DFT results

cubic iron (Fm-3m), (110) facet, thickness t = 8.4 Å
functional: PW91
remark: doubtful
WF: 4.1 eV
lab value: Fe (phase not stated): work function = 4.5 eV (single crystal, (110) face, stepped surface)

monoclinic GaAl4 (C2/m), (001) facet, thickness t = 18.2 Å
functional: GGA-PBE
WF: 4.1 eV

tetragonal RuCuAl4 (I422), (100) facet, thickness t = 5.9 Å
functional: GGA-PBEsol
WF: 4.3 eV

WGeSi (I4mm), (110) surface, 11.5 Å film
functional: rSCAN
WF: 4.4 eV

orthorhombic PtAgCuZn (Pmm2), (110) facet, thickness t = 8.9 Å
functional: GGA-PBEsol
remark: doubtful: the k-mesh, or the interpolation on it, may be too coarse
WF: 4.9 eV

6R-tantalum disulfide, free-standing 2D crystal, 2-layer slab
functional: PBE+D3(BJ)
remark: doubtful
WF: 5.9 eV
lab value: TaS2 (P63/mmc): work function = 5.6 eV

tetragonal iron(II) selenide (P4/nmm), free-standing 2D crystal, 4-layer slab
functional: rev-vdW-DF2
remark: doubtful
WF: 4.6 eV
lab value: FeSe (P4/nmm): work function = 5.05 eV (on the (001) face, by laser photoemission, on a cleaved crystal)

EuTe (Fm-3m), (001) surface, 9.6 Å film
functional: GGA-PBEsol
WF: 3.0 eV
lab value: EuTe (Fm-3m): work function = 3.6 eV

ZrTe5 (Cmcm), sheet, 3 layers
functional: PBE+D3(BJ)
WF: 4.4 eV

trigonal Cu2Al3 (P-3m1), (0001) facet, thickness t = 5.0 Å
functional: PW91
WF: 4.3 eV

MoRuN2 (P63/mmc), (11-20) surface, 4.3 Å film
functional: GGA-PBEsol
WF: 4.4 eV

tetragonal Ga3SbS4 (I4/mmm), (100) facet, thickness t = 13.7 Å
functional: GGA-PBE
WF: 4.3 eV

monoclinic ZrVNi4 (C2/m), (100) facet, thickness t = 15.5 Å
functional: GGA-PBEsol
WF: 4.8 eV

trigonal silicon dicarbide (P-3m1), (11-20) facet, thickness t = 8.7 Å
functional: GGA-PBEsol
WF: 4.9 eV

tetragonal lutetium nickel borocarbide (I4/mmm), (100) facet, thickness t = 3.4 Å
functional: r²SCAN
WF: 4.6 eV

rock-salt TiC (Fm-3m), (001) surface, 10.7 Å film
functional: revPBE
WF: 4.4 eV
lab value: work function = 3.8 eV ((001) face, experiment quoted from Oshima et al.)